DFT results

With PET-MAD-S 1.6+D3(BJ) (machine-learned potential), we obtain for magnesium zinc oxide (MgZnO2) (space group R3m) ((0001) in-plane biaxial strain of -3%) an energy relative to the unstrained cell of 17.54 meV/atom and a mean in-plane stress, positive in tension of -8.297 GPa.
With PET-OMat-S (machine-learned potential), we obtain for the V-Al-Sn compound V12AlSn3 (space group Pmmm) (at a pressure of 10 GPa) a volume of 14 Å³/atom.
Calculations on half-Heusler AsLiZn with rSCAN yield a calculated band gap of 1.2 eV. Experiment gives it a band gap of 1.51 eV (300 K, optical absorption edge).
Calculations on AgCuSe (space group Cmcm) (+3.6% shear strain between [001] and [100]) with DFT-r2SCAN yield a mean distance to the nearest neighbour of 2.440 Å, a shortest distance from Se to its first shell of neighbours of 2.380 Å and a longest distance from Se to its first shell of neighbours of 2.560 Å.
With DFT-PBEsol, we obtain for ZrRuN2 (space group R-3m) (-3% uniaxial strain along [11-20]) a volume of 10 Å³/atom.
With SevenNet-l3i5 (machine-learned potential), we obtain for copper aluminum germanide (Cu6AlGe) (space group Pmm2) ((100) in-plane biaxial strain of +1%) an energy relative to the unstrained cell of 1.227 meV/atom and a mean in-plane stress, positive in tension of 1.541 GPa.
Calculations on the Rh-Cu compound RhCu (space group Cmmm) with DFT-r2SCAN yield a density of states within about 0.2 eV of the Fermi level of 1.198 states/eV per atom and a mean Fermi velocity of 3.656 10⁵ m/s.
Calculations on indium gallium antimonide (In2GaSb3) (space group Imm2) (uniaxially strained by +3.6% along [100], zero transverse strain) with DFT-PBEsol (remark: doubtful) yield an energy relative to the unstrained cell of 9.465 meV/atom.
With r2SCAN+rVV10, we obtain for strontium silver cadmium oxide (SrAg4CdO4) (space group C2) a calculated smallest direct gap of 0.868 eV.
Calculations on GeSi2C3 (space group P63mc) (-0.8% biaxial strain in the (11-20) plane) with HSEsol yield a calculated band gap of 2.7 eV.
With DFT-PBE, we obtain for titanium vanadium oxide (TiVO4) (space group Cm) ((010) in-plane biaxial strain of +1.2%) a volume of 12 Å³/atom.
Calculations on thallium magnesium zinc hydride (Tl2MgZnH6) (space group Fm-3m) ((110) in-plane biaxial strain of +0.8%) with PET-MAD-S 1.6 (machine-learned potential) yield an energy relative to the unstrained cell of 0.508 meV/atom and a mean in-plane stress, positive in tension of 0.797 GPa.
With DFT-PBEsol, we obtain for vanadium hafnium niobium carbide (VHf2NbC4) (space group Pmmm) ((001) in-plane biaxial strain of -1%) a volume of 11 Å³/atom.
Calculations on hafnium nitride (HfN) (space group P6_3/mmc) with AM05 yield a density of states within about 0.2 eV of the Fermi level of 0.255 states/eV per atom.
Calculations on ruthenium tin silicide (Ru4Sn3Si) (space group R3) with PET-MAD-S 1.6 (machine-learned potential) yield a formation energy of -0.1 eV/atom.
Calculations on cadmium mercury telluride (CdHgTe2) (space group P3m1) (-2% axial strain in the [11-20] direction) with Stillinger-Weber (force field) (remark: without LO-TO splitting) yield a highest zone-center phonon frequency of 199 cm-1.
With DFT-r2SCAN, we obtain for GeNi2O4 (space group Fd-3m) ((001) in-plane biaxial strain of -0.75%) a volume of 10 Å³/atom.
Calculations on yttrium gallium aluminum nitride (YGaAl2N4) (space group Pmmm) with MACE-MPA-0 (machine-learned potential) yield a volume of 11 Å³/atom.
Calculations on GeO8Sn3 (space group R-3) with DFT-PBE yield a calculated band gap of 0.6 eV.
With DFT-PBEsol, we obtain for Na2TiMoO6 (space group R3) a volume of 11 Å³/atom.
Calculations on Sr2HgCrS4 (space group P4/mmm) (+3% shear strain between [001] and [100]) with MACE-MPA-0 (machine-learned potential) yield an energy relative to the unstrained cell of -1.368 meV/atom and a shear stress of -0.111 GPa.
Calculations on Pb8SSe7 (space group Pmmm) with rev-vdW-DF2 (remark: doubtful) yield a hole mass (harmonic mean over directions) of 0.116 m_e.
With PET-MAD-S 1.6 (machine-learned potential), we obtain for vanadium boride (V3B4) (space group Immm) ((010) in-plane biaxial strain of -2%) an energy relative to the unstrained cell of 13.77 meV/atom and a mean in-plane stress, positive in tension of -13.39 GPa.
With DFT-PBEsol, we obtain for Mn2AgTe4 (space group Fd-3m) a density of 6.773 g/cm³, a mean distance to the nearest neighbour of 2.680 Å, a lattice constant a of 11.26 Å and a mean distance from the Mn site to its 6 nearest neighbours of 2.684 Å.